Computed values

Compound & Symmetry & Functional & Result & lab value \\
\hline
D024 TiPt$_3$ & P6$_3$/mmc, hexagonal & DFT-PBEsol & mean linear thermal expansion coefficient at room temperature (full QHA, PBEsol) 9.1 ppm/K; PBEsol thermal expansion mode cancellation ratio −α$_{neg}$/α$_{pos}$ at room temperature 0.0 %; PBEsol-calculated average linear TEC mismatch with a 8 × 10⁻⁶ K⁻¹ target in the range 300–1000 K 0.8 ppm/K & - \\
Li2PtSi & P42/mmc & DFT-r2SCAN & ⟨ε$_2$^inter⟩ (λ = 800–2500 nm) 21.6; spectrally averaged (700–1350 nm) volume-normalised absorption of a small nanosphere in water 6.7 μm² per μm³; spectrally averaged (400–700 nm) volume-normalised absorption of a small nanosphere in water 19.1 μm² per μm³ & - \\
CaCuTeF & P4/nmm, tetragonal & DFT-r2SCAN & net magnetic moment μ 0.0 μB per atom & - \\
K$_2$Ti(BO$_3$)$_2$ & R$\bar{3}$m, rhombohedral & DFT-HSE06 & computed band-gap energy 3.7 eV & - \\
gallium germanium telluride & R$\bar{3}$m, rhombohedral & vdW-DF3-opt2 & average volume per atom 28 Å³/atom & - \\
Lu$_3$BeB$_5$ & P$\bar{6}$2m, hexagonal & DFT-r2SCAN & net magnetic moment μ 0.0 μB per atom & - \\
YAl$_2$Si$_2$ & P$\bar{3}$m1, trigonal & DFT-r2SCAN & average volume per atom 20 Å³/atom & volume 20.06 Å³/atom (diffraction) \\
cesium tetrachloromercurate & Pnma, orthorhombic & r²SCAN+rVV10 & D$_{calc}$ 4.19 g/cm3; decomposition energy (negative if stable) 17 meV/atom; cohesive energy (E$_{coh}$) 2.81 eV atom⁻¹ & - \\
Ra$_2$MgF$_6$ & P$\bar{3}$m1, trigonal & DFT-r2SCAN & D$_{calc}$ 7.12 g/cm3; decomposition energy (negative if stable) -3 meV/atom; cohesive energy (E$_{coh}$) 5.11 eV atom⁻¹ & - \\
TaMoSe$_4$ & P$\bar{6}$m2, hexagonal & optB86b-vdW & average volume per atom 21 Å³/atom & - \\
BaCN2 & P63/mmc & DFT-PBEsol & average volume per atom 20 Å³/atom & - \\
Tl$_4$SrV$_2$O$_8$ & R$\bar{3}$m, rhombohedral & G0W0 from r²SCAN (with r²SCAN's spin-orbit coupling added) & computed spin-orbit-corrected G0W0 minimum direct gap 3.95 eV; computed energy difference between the lowest direct and fundamental quasiparticle gaps (G₀W₀ including spin–orbit coupling) 0.12 eV & - \\